Computed values

orthorhombic SnCaO₃ by r2SCAN → BTE-calculated LTC along the a axis at 300 K using r2SCAN 6.67 W/(m K), component of the lattice thermal conductivity tensor along b at 300 K (DFT-r2SCAN, BTE) 7.10 W/(m K), lattice thermal conductivity along the c axis at 300 K (BTE, r2SCAN) 6.86 W/(m K), Λ at κ_cum/κL = 0.5 (r2SCAN phonon BTE, 300 K) 37.9 nm, average lattice thermal conductivity κL at 300 K without isotope scattering (Boltzmann transport equation, r2SCAN) 6.94 W/(m K), four-phonon scattering fraction for heat-carrying modes at 300 K from the Boltzmann transport equation with r2SCAN 12.9 % [observed: thermal conductivity = 0.0327 W/(cm K) (ceramic, 318.7 K, sample density 5.08 g/cm3, water absorption 0.57%, longitudinal heat flow), thermal conductivity = 0.03 W/(cm K) (337.4 K, specimen density 5.08 g/cm3, 0.57% water absorption, second run)]
Hf2Zn (space group I4/mmm) by r2SCAN+rVV10 → ratio of the second-largest to the largest principal plasma energy 1, solar-weighted absorptance of a planar surface 47 %, visible light transmittance of a film 10 nm thick 20 %, plasmonic figure of merit −ε′/ε″ at 633 nm 0.00, 633 nm reflectivity 50 %, 633 nm reflectivity contrast between light polarizations 3 points
wurtzite GaP by HSE06 → calculated band gap 2.17 eV [observed: GaP (P63mc): band gap = 2.19 eV (nanostructure, film, 10 K, photoluminescence excitation)]
tetragonal Al₄GaAgS₈ (space group #111) by HSE06 → calculated band gap 3.01 eV
HfTi2Ge (space group Cmcm) by r2SCAN → enthalpy of formation -0.57 eV per atom
Pt3Al (space group Pm-3m), (211) surface by r2SCAN → E_surf 2.02 J m⁻²
MnPt2Se6 (space group C2/m) by r2SCAN with the gap of HSE06, with independent particles → film extinction coefficient at 365 nm 2.53, film refractive index at 365 nm 2.45
Hf6C (space group P-31m) by r2SCAN → ratio of the second-largest to the largest principal plasma energy 0.76, solar-weighted absorptance of a planar surface 46 %, visible light transmittance of a film 10 nm thick 21 %, plasmonic figure of merit −ε′/ε″ at 633 nm 0.00, 633 nm reflectivity 50 %, 633 nm reflectivity contrast between light polarizations 4 points
monoclinic Sc₃SiSe₂ (space group #15) by r2SCAN → ρ 4.33 g/cc, energy above the lowest-energy combination of other phases -4 meV/atom, cohesive energy Ec 5.18 eV per atom, density of states at the Fermi level 0.32 per eV per atom
MgAgAs-type PtTiGe by HSE06 → calculated Eg^dir 2.55 eV, calculated energy gap including spin-orbit interaction 1.52 eV
monoclinic Co₃CrAs₄ (space group #6) by r2SCAN+DMFT at 600 K with a fixed double counting → relative change in resistivity for a tenfold reduction in the assumed scattering rate 20 %, thermoelectric power factor S²σ of the paramagnetic phase at 600 K from DMFT 0.8 μW/(cm K²), paramagnetic DMFT electronic thermal conductivity at 600 K 11.0 W/(m K)
cubic NiBiTe (space group #198), (211)-oriented surface, non-spin-polarized by r2SCAN+rVV10 → E_surf 0.77 J m⁻²
tetragonal Ru₄TaSc₃ (space group #139) by the bands' velocities (r2SCAN, with PBEsol's spin-orbit correction) → r²SCAN intraband plasma frequency with spin-orbit coupling correction, if any 5.67 eV
Ni5Pt4 (space group I4/mmm) by r2SCAN → enthalpy of formation -0.10 eV per atom
wurtzite-derived BeSiN₂ by r2SCAN → largest eigenvalue of κ_lat (r2SCAN, phonon BTE, T = 300 K) 146.64 W/(m K)
CdI2-type SnSe₂, temperature: 900, bands: hse06, doping: 19 by Boltzmann transport at a constant relaxation time (r2SCAN's bands fitted to HSE06's, with spin-orbit coupling) → S (ne = 10¹⁹ cm⁻³, T = 900 K, constant τ) -445 uV/K, transport effective mass at an electron density of 10¹⁹ cm⁻³ and 900 K 0.33 m_0, complexity factor at 900 K under 10¹⁹ cm⁻³ electron doping 5.9, (S²σ)_max for electron doping (CRTA, τ = 10 fs, T = 900 K) 69.8 μW/(cm K²), best-axis power factor S²σ at optimal electron doping at 900 K for a relaxation time of 10 fs 86.4 μW/(cm K²), ratio of the maximum n-type power factor along the best axis to the worst-axis power factor at the same carrier concentration and 900 K 2.4